Simulation summary

Within r2SCAN meta-GGA, trigonal Lu2Cu2SeS3 (space group P3m1) is found to have a formation energy of -1.50 eV/atom.
cubic Li2AuSb (space group F-43m) was studied in r2SCAN+rVV10, where its cell volume per atom equals 17.4 Å3/atom. As measured, it has a volume of 16.71 Å³/atom (diffraction).
Ba2SrWO6 (space group P21/c) was studied in r2SCAN meta-GGA, where its theoretical density equals 6.73 g/cm³, its energy above the convex hull of competing phases equals -37 meV atom⁻¹ and its cohesive energy of the solid equals 6.08 eV/atom.
Cs3Li3Sb2 (space group R-3m) (temperature: 300) was studied in Boltzmann equation in PET-OMAD, on a structure that the potential relaxed and DFT didn't, where its orientationally averaged κ_ph at T = 300 K from the BTE with MLIP force constants equals 0.61 W m⁻¹ K⁻¹, its κ_L along the highest-κ_L direction (BTE, MLIP, 300 K) equals 0.68 W m⁻¹ K⁻¹, its MLIP-BTE phonon thermal conductivity at 300 K, minimised over all directions equals 0.48 W m⁻¹ K⁻¹, its lattice thermal conductivity anisotropy ratio κ_max/κ_min at 300 K (BTE, machine-learned potential) equals 1.42, its orientation-averaged phonon thermal conductivity at 300 K excluding phonon-isotope scattering (BTE with MLIP force constants) equals 0.62 W m⁻¹ K⁻¹ and its mean relative phonon linewidth at 300 K (BTE, machine-learning potential) equals 6.2 %.
Within r2SCAN meta-GGA, BaAg2SnGe (space group I4mm) is found to have a ρ(300 K) of 17.1 μΩ·cm.
Within HSE06 hybrid DFT, monoclinic Cd5(BO3)3I (space group Cm) is found to have a theoretical E_gap of 3.01 eV.
Within r2SCAN meta-GGA, CuAl2 (space group P-62m) is found to have a theoretical density of 4.57 g/cm³, a cohesive energy of the solid of 3.80 eV/atom and a N(E_F) of 0.32 per eV per atom. Measurements on CuAl2 (θ, I4/mcm) find a density of 4.27 g/cm³.
rhombohedral TlAsTe2 (space group R-3m) was studied in HSE06 hybrid DFT, where its theoretical minimum direct energy gap equals 0.63 eV.
Within r2SCAN meta-GGA, hexagonal TmRh3B2 (space group P6/mmm) is found to have a theoretical density of 10.72 g/cm³, an energy above the convex hull of competing phases of 3 meV atom⁻¹ and a N(E_F) of 0.36 per eV per atom.
Within r2SCAN meta-GGA, YThSb2 (space group R-3m) is found to have a theoretical density of 7.53 g/cm³, an energy above the convex hull of competing phases of 3 meV atom⁻¹, a cohesive energy of the solid of 5.04 eV/atom and a N(E_F) of 0.44 per eV per atom.
Within r2SCAN meta-GGA, tetragonal Y2MgCu2 (space group P4/mbm) is found to have a total magnetic moment per atom of 0.00 μB/atom.
Within r2SCAN meta-GGA, rhombohedral CsPb7 (space group R-3m) is found to have a formation energy of -0.07 eV/atom.
trigonal CsCu3S2 (space group P-3m1) was studied in r2SCAN+rVV10, where its theoretical density equals 4.09 g/cm³, its energy above the convex hull of competing phases equals 15 meV atom⁻¹ and its cohesive energy of the solid equals 3.81 eV/atom.
monoclinic Ti6C3O4 (space group C2/m) was studied in r2SCAN+rVV10, where its current spin polarization (I_maj − I_min)/(I_maj + I_min) equals 0.0 %, its √⟨v_F²⟩ equals 4.85 10⁵ m/s, its min. plasma freq. over all directions equals 2.20 eV, its resistivity scaling figure of merit ρ_0 × λ equals 13.6 10⁻¹⁶ Ω m², its minimum ρλ over the transport axes equals 9.0 10⁻¹⁶ Ω m² and its resistivity times electron mean free path along the axis where the product is largest equals 43.4 10⁻¹⁶ Ω m².
Within a learned potential, harmonic, on a structure that the potential relaxed and DFT didn't, hexagonal Na3Li4Zn3Cl13 (space group P63) is found to have a minimum optical mode frequency at Γ from a machine-learning force field (MLFF, imaginary modes negative) of 35 cm^-1, an ω_max(Γ) (MLIP, no LO-TO splitting) of 445 cm^-1, a phonon ω_min over cell-doubling q (ML potential, < 0 if imaginary) of 21 cm^-1, a MLIP minimum phonon frequency ω_min (negative if imaginary, otherwise 0) of 0 cm^-1, a phonon ω_max (MLIP) of 462 cm^-1 and a ⟨ω_ph⟩ (ML potential) of 184 cm^-1.
orthorhombic Cs2AuF (space group Pmmm) was studied in G0W0 from r2SCAN (with r2SCAN's spin-orbit coupling added), where its theoretical E_g^dir (G0W0+SOC) equals 3.34 eV and its theoretical difference between the direct and fundamental band gaps (G0W0+SOC) equals 0.01 eV.